Computed values

Calculations on PdPt2NiSi4 (palladium platinum nickel silicide) (Pm, monoclinic) with optB88-vdW yield a DOS within ~0.2 eV of E_F of 0.282 states/eV per atom.
Calculations on fluorite-type cobalt disilicide (Fm-3m, cubic) with GGA-PBEsol yield a DOS within ~0.2 eV of E_F of 0.350 states/eV per atom and an average electron speed at the Fermi level of 7.383 10⁵ m/s.
With DFT-LDA, we obtain for a two-dimensional (2D) nanosheet of Sn4SSeTe2 (in the Ge4SSeTe2 lattice) a DOS within ~0.2 eV of E_F of 0.146 states/eV per atom.
Calculations on cobalt monoboride (CoB) (Pnma, orthorhombic) (under 10 GPa pressure) with GGA-PBE (remark: doubtful) yield a DOS within ~0.2 eV of E_F of 0.172 states/eV per atom.
In the lab, Co (cubic close-packed (fcc), nanocrystalline, Fm-3m) shows an ordered moment of 1.8 μB (film, 21.6 nm, for Co, 300 K, SQUID magnetometry). With r²SCAN, we obtain for cobalt metal (Co) (Fm-3m, cubic) a DOS within ~0.2 eV of E_F of 0.647 states/eV per atom, an average electron speed at the Fermi level of 5.378 10⁵ m/s, a spin polarisation near the Fermi level of -61.18 % and a largest local spin magnetic moment μ_spin of 1.891 μ_B.
With optB88-vdW, we obtain for TaMoCuAl5 (P4/mmm) a DOS within ~0.2 eV of E_F of 0.425 states/eV per atom.
Calculations on WMoN2 (P-3m1) with SCAN yield a DOS within ~0.2 eV of E_F of 0.425 states/eV per atom and an average electron speed at the Fermi level of 7.558 10⁵ m/s.
Calculations on Hf2Zr2C3N (R-3m) with DFT-LDA yield a DOS within ~0.2 eV of E_F of 0.152 states/eV per atom.